DFT results

SCAN gives Hf2Ti2Al3 in P6/mmm an E_f of -0.33 eV/atom. MACE-MPA-0 (machine-learned potential) gives Al4Ga3InN8 in R3m an E_f of -0.88 eV/atom. HSE06 predicts that AuPd5Ta4 in Cmmm has an E_f of -0.33 eV/atom. RPA@PBEsol gives FeCrB2 in Amm2 (remark: doubtful: it includes the strain energy of another functional's geometry) an E_f of -0.38 eV/atom. r²SCAN+D3(BJ) predicts that Re3S3Se2Te in Cm has an E_f of -0.30 eV/atom. r²SCAN gives Cd2Li2RbKO4 in Cm an E_f of -1.44 eV/atom. HSE06 gives ZnAuHfMg in F-43m an E_f of -0.37 eV/atom. r²SCAN gives AlGaZnSc in Pmmm an E_f of -0.49 eV/atom. LDA gives Rh4ZrHfMg2 in P4/mmm an E_f of -0.83 eV/atom. HSE06 predicts that VHfCS in P-6m2 (remark: doubtful: it includes the strain energy of another functional's geometry) has an E_f of -1.10 eV/atom. PET-MAD-S 1.6 (machine-learned potential) gives Ga3AlBAs5 in R3m an E_f of -0.28 eV/atom. GGA-PBEsol gives AuCu in Pm-3m an E_f of -0.05 eV/atom. Measurements on AuCu (P4/mmm) find a formation enthalpy of -17.99 kJ/mol, or -0.09323 eV/atom (320 K, liquid tin solution calorimetry). GGA-PBEsol predicts that Fe3W in Pm-3m has an E_f of -0.01 eV/atom. GGA-PBEsol predicts that CaSnO2S in P4mm has an E_f of -1.94 eV/atom. rMS-RPBEl predicts that Pb2CdSe3 in P-3m1 (remark: doubtful: it includes the strain energy of another functional's geometry) has an E_f of -0.44 eV/atom. LDA predicts that Pb2Zn3STe4 in R3m has an E_f of -0.30 eV/atom. rev-vdW-DF2 predicts that Ge7S2SeTe4 in R3m (remark: doubtful: it includes the strain energy of another functional's geometry) has an E_f of -0.20 eV/atom. OFR2 predicts that zinc blende CaO has an E_f of -2.80 eV/atom. Measurements on CaO (Fm-3m) find a formation enthalpy of -635.09 kJ/mol, or -3.2911 eV/atom. LDA gives GaIn3AsPSb2 in Cm an E_f of -0.14 eV/atom. MS0 predicts that MgZn3Se2Te2 in Cm (remark: doubtful: it includes the strain energy of another functional's geometry) has an E_f of -0.71 eV/atom. HSE06 predicts that Cu4CaBaSi4 in Cmmm has an E_f of -0.28 eV/atom. LDA+SOC predicts that Ba2SeTe in P4/mmm (remark: doubtful: it includes the strain energy of another functional's geometry) has an E_f of -1.89 eV/atom. RPA@r²SCAN gives VWSi2C4 in P3m1 an E_f of 0.10 eV/atom. HSE06 predicts that WS3 in P6/mmm has an E_f of 0.05 eV/atom. LAK gives InCaSr2N in P4/mmm an E_f of -0.60 eV/atom. r²SCAN predicts that ZnNiSc2 in Amm2 has an E_f of -0.38 eV/atom. PET-OMat-S (machine-learned potential) gives Ga3AlBi3N in Pmm2 an E_f of 0.00 eV/atom. r²SCAN predicts that CrB-type NbB in Cmcm has an E_f of -0.85 eV/atom. r²SCAN predicts that W3NbPt4 in I4/mmm has an E_f of -0.31 eV/atom. PET-OMAD-S (machine-learned potential) predicts that InZnAsS in R3m has an E_f of -0.41 eV/atom. PET-MAD-S 1.6 (machine-learned potential) predicts that ScGeS in P4/nmm has an E_f of -1.38 eV/atom. GGA-PBEsol predicts that PbCdSe2 in P4/nmm has an E_f of -0.48 eV/atom.